Calculated properties

RbNaZn2P2 (rubidium sodium zinc phosphide) (#164) by DFT (PBEsol) → formation energy -0.4 eV/atom
In2Te (indium telluride) (#166), at 4 GPa by HSE06 hybrid DFT → volume 28 Å³/atom
Hg3Cd2S3Se2 (#44) by PET-OMAD-S (machine-learned potential) → volume 26 Å³/atom
Si3SnO6 (R-3m) by r2SCAN meta-GGA → bulk modulus 138 GPa
Pb2HgMgAs3P (#1), lattice parameters set to MgHgSn2As3P values by DFT (PBEsol) → calculated band gap 0.0 eV
AcSBr (#129) by vdW-DF2 (remark: doubtful) → hole mass (harmonic mean over directions) 1.012 m_e
BaSi6N8O (Imm2), -2.4% biaxial strain in the (001) plane by DFT (PBEsol) → static dielectric constant 13
Cd3SnSTe3 (#6) by DFT (PBEsol) → mean distance from the Cd site to its first shell of neighbours 2.889 Å
Ta4RhAu3 intermetallic (#139) by DFT (PBEsol) → formation energy -0.2 eV/atom
InGaAlP3 (indium gallium aluminum phosphide) (#36) by DFT (PBEsol) → longitudinal speed of sound in a polycrystal 5.876 km/s, transverse speed of sound in a polycrystal 3.261 km/s, elastic Debye temperature 386.8 K
MoFe4 intermetallic (#69) by r2SCAN meta-GGA (remark: doubtful) → net magnetic moment 1.9 μB/atom
TiZr3Se2Te6 (#10) by r2SCAN+D3(BJ) → formation energy -1.1 eV/atom
KTlI2 (potassium thallium iodide) (#160) by r2SCAN meta-GGA → static dielectric constant 9
TiCoCu (Cmcm) by BEEF-vdW → volume 13 Å³/atom
Cs2Rb2TlBr5 (C2) by HSE06 hybrid DFT (remark: doubtful) → hole mass (harmonic mean over directions) 1.502 m_e
TaZnNi intermetallic (#194) by SCAN+rVV10 → density of states within about 0.2 eV of the Fermi level 0.506 states/eV per atom
Mg2InHf3Ir6 (Immm) by PET-OMat-S (machine-learned potential) → shear modulus (Hill average) 81.38 GPa, Young's modulus (Hill average) 213.0 GPa, highest zone-centre vibration of the computed cell 305.7 cm⁻¹, energy of mixing from MgHfIr2 and InHfIr2 in the Fm-3m structure 12.18 meV/atom, Poisson's ratio (Hill average) 0.309, longitudinal speed of sound in a polycrystal 4.366 km/s
Mg4Se3O5 (R3) by DFT (PBEsol) → formation energy -1.4 eV/atom
Ta2WMoAs4 (tantalum tungsten molybdenum arsenide) (#38), lattice parameters set to Ta2WMoP4 values by r2SCAN meta-GGA → density of states within about 0.2 eV of the Fermi level 0.353 states/eV per atom
half-Heusler SnIrTa by PBEsol on HSE06 bands + SOC → electron mobility at 300 K (mean over directions) 385.0 cm²/(V s), hole mobility at 300 K (mean over directions) 76.26 cm²/(V s)
CuAlSnSe4 (I-4) by HSE06 hybrid DFT (remark: without LO-TO splitting) → highest zone-center phonon frequency 351 cm-1
W3Ti3Ge2Si (#189) by HSE06 hybrid DFT → formation energy -0.4 eV/atom
Sc2BaSnO6 (scandium barium tin oxide) (#146) by DFT (PBEsol) → volume 13 Å³/atom
NaInSe2 (P-3m1) by SevenNet-0 (machine-learned potential) → volume 25 Å³/atom; vs observed: NaInSe2 (R-3m): volume = 23.79 Å³/atom (diffraction)
Li3H3P2 (#6) by r2SCAN meta-GGA → mean distance from the P site to its first shell of neighbours 1.426 Å
La3LuAu4O4 (lanthanum lutetium gold oxide) (#107) by DFT (PBEsol) → volume 19 Å³/atom
Sr2Mn2OTe2F2 (I4/mmm), -0.5% uniaxial strain along [110] by EV93 → net magnetic moment 0.0 μB/atom
AlAg2AsS4 (#1) by PET-MAD-S 1.6 (machine-learned potential) (remark: without LO-TO splitting) → highest zone-center phonon frequency 491 cm-1
HgInAlTe4 (mercury indium aluminum telluride) (#82) by HSE06 hybrid DFT → lowest optical phonon at the zone centre (negative if imaginary) 41.44 cm⁻¹
Cd3Mg3Se5Te (#156), -0.8% uniaxial strain parallel to [0001] by MACE-MPA-0 (machine-learned potential) → lowest optical phonon at the zone centre (negative if imaginary) 23.62 cm⁻¹
MgBa2S2Cl2 (#139) by MS1 → calculated band gap 3.2 eV
ZrCuAg intermetallic (#107) by DFT (PBEsol) → density of states within about 0.2 eV of the Fermi level 0.529 states/eV per atom, mean Fermi velocity 2.738 10⁵ m/s, shear modulus (Hill average) 25.98 GPa, Young's modulus (Hill average) 73.24 GPa, elastic constant C11 140.4 GPa, elastic constant C12 139.5 GPa